| Compound | Symmetry | Case | Theory | Remark | Result | observed |
|---|---|---|---|---|---|---|
| SnGeSe2 | Pm | - | DFT-PBEsol | without LO-TO splitting | highest-frequency Γ mode without LO–TO splitting 137 cm⁻¹ | - |
| lead zirconate titanate 50/50 (Pb2ZrTiO6) | P4/mmm | - | DFT-PBEsol | - | theoretical minimum direct energy gap 1.621 eV | - |
| silicon(IV) sulfide (SiS2) | P21/c | - | PBE+D3(BJ) | without LO-TO splitting | highest-frequency Γ mode without LO–TO splitting 591 cm⁻¹ | SiS2 (bulk chain structure of edge-sharing tetrahedra, Ibam): highest zone-centre phonon 630 cm⁻¹ (Raman) |
| LiNa3S4 | P-3m1 | -1.2% (0001) biaxial strain | DFT-PBEsol | - | theoretical minimum direct energy gap 1.231 eV | - |
| B1 indium mononitride | - | -0.75% (001) biaxial strain | DFT-PBEsol | - | theoretical density 8.633 g/cc; average nearest-neighbour interatomic distance 2.303 angstrom; minimum first-shell coordination distance d_min of N 2.303 angstrom; longest N–X distance (X = first-shell neighbor) 2.336 angstrom; lattice strain perpendicular to the (001) planes 0.669 % | unstrained InN (wurtzite, P63mc): density 6.78 g/cm³ |
| AlGa4Sb5 | I-4 | - | MACE-MPA-0 (machine-learned potential) | without LO-TO splitting | highest-frequency Γ mode without LO–TO splitting 281 cm⁻¹ | - |
| Ti2ZrHfBa4O12 | Amm2 | - | DFT-PBE | - | V/N 14.2 Å³ per atom | - |
| gallium monosulfide (GaS) | - | 2D slab, fixed GaSe cell | DFT-PBE | - | average nearest-neighbour interatomic distance 2.417 angstrom; thickness d from the bottommost to the topmost atom 4.476 angstrom; mean bond length between the S site and its 3 nearest neighbours 2.417 angstrom | - |
| scandium(III) oxide (Sc2O3) | P6/mmm | fixed Y2O3 cell | DFT-PBEsol | without LO-TO splitting | highest-frequency Γ mode without LO–TO splitting 522 cm⁻¹ | unstrained Sc2O3 (Ia-3): highest zone-centre phonon 669 cm⁻¹ (powder, Raman) |
| Cu2ClI | Amm2 | - | rev-vdW-DF2 | - | E_f -0.19 eV atom⁻¹ | - |
| TaNb3P4 | C2 | +3% biaxial strain in the (001) plane | DFT-PBEsol | - | strain energy 37.19 meV per atom; direction-averaged in-plane stress σip (positive for tension) 12.09 GPa | - |
| MnLaTeO6 | Cc | - | DFT (r2SCAN) | - | magnetic moment 0.45 μ_B/atom | - |